Computed values

According to AM05, a two-dimensional crystal of RuFeCl6 has a calculated energy gap of 0.00 eV.

According to revTPSS, Mo3ReS8 (space group Imm2, orthorhombic) (1 GPa) has a calculated energy gap of 0.00 eV.

According to DFT (LDA), alpha-Ge3N4 ((0001) plane strained biaxially by -1%) has a calculated energy gap of 2.61 eV.

At the DFT-PBE level, Ba2ZrPbO6 (space group P4/mmm, tetragonal) shows a calculated energy gap of 1.12 eV.

According to DFT-PBEsol, ScAlO3 (space group Cm, monoclinic) has a calculated energy gap of 3.93 eV.

According to HSE06@PBE, PbZnSe2 (space group P3m1, trigonal) has a calculated energy gap of 1.01 eV.

According to PBE+rVV10L+U, ilmenite-type MnNiO3 (space group R-3, rhombohedral) ((0001) plane strained biaxially by +1.6%) has a calculated energy gap of 1.81 eV. Measurements on MnNiO3 (rhombohedral, R-3) find a band gap of 2.2 eV (nanostructure, UV-visible absorption).

According to HSE06@PBE, alpha-GaF3 (in the AlF3 lattice) has a calculated energy gap of 7.23 eV. In experiments on unstrained GaF3 (R-3c), the band gap is 9.8 eV.

At the DFT-PBEsol level, Ag2Cd (space group I4/mmm, tetragonal) (ε_biax = +1.5% in the (001) plane, all other strains zero) shows a calculated energy gap of 0.00 eV.

At the r2SCAN+rVV10 level, Sc2Se3 (space group R-3m, rhombohedral) shows a calculated energy gap of 1.51 eV. Measurements on Sc2Se3 (Fddd) find a band gap of 2.13 eV.

At the GW (G0W0 from PBE) level, AgNO3 (space group R3m, rhombohedral) (in the KNO3 lattice) shows a calculated energy gap of 4.25 eV.

At the DFT-HSE06 level, Al2AsSb (space group P-4m2) (-1% uniaxial strain along [100]) shows a calculated energy gap of 1.36 eV.

At the DFT (LDA) level, Ge8Si7C (space group Cm, monoclinic) (6 GPa) shows a calculated energy gap of 0.00 eV.

According to GW (G0W0 from PBE), CdI2-type SnSe2 (uniaxial strain ε = -2.25% along [0001]) has a calculated energy gap of 0.53 eV. As measured, unstrained SnSe2 (P-3m1) has a band gap of 1.0 eV.

According to DFT-PBEsol, Ge4TeSe3 (space group R3m, rhombohedral) (8 GPa) has a calculated energy gap of 0.00 eV.

At the DFT-HSE06 level, GaSc5N6 (space group P-6m2, hexagonal) shows a calculated energy gap of 2.12 eV.

At the WC level, Cs2SnCdCl6 (space group P4/mmm, tetragonal) (remark: doubtful: the gap is so narrow that the bands may be crossed or inverted) shows a calculated energy gap of 0.06 eV.

According to LDA+SOC, Ga3AlP4 (space group Cm) has a calculated energy gap of 1.24 eV.

According to r2SCAN0, cubic perovskite PbTiO3 (Pmmm initial structure) has a calculated energy gap of 3.76 eV.

According to DFT-PBEsol, CsBr (space group F-43m) (remark: doubtful) has a calculated energy gap of 4.10 eV. Experiment gives CsBr (CsCl type, Pm-3m) a band gap of 7.3 eV (mostly low-temperature values).

At the PBE+D3(BJ) level, AsAl3B4N8 (space group Pmm2, orthorhombic) shows a calculated energy gap of 0.00 eV.

According to DFT-r2SCAN, SnSi9 (space group R3m) (remark: doubtful: so small a gap may close between the k-points) has a calculated energy gap of 0.05 eV.

At the PBE0@PBE level, K2Te (space group Fm-3m) (-0.5% biaxial strain in the (110) plane) shows a calculated energy gap of 3.55 eV.

According to HSE03, MgGa2SiO6 (space group P-6m2, hexagonal) (4.5 GPa) has a calculated energy gap of 1.85 eV.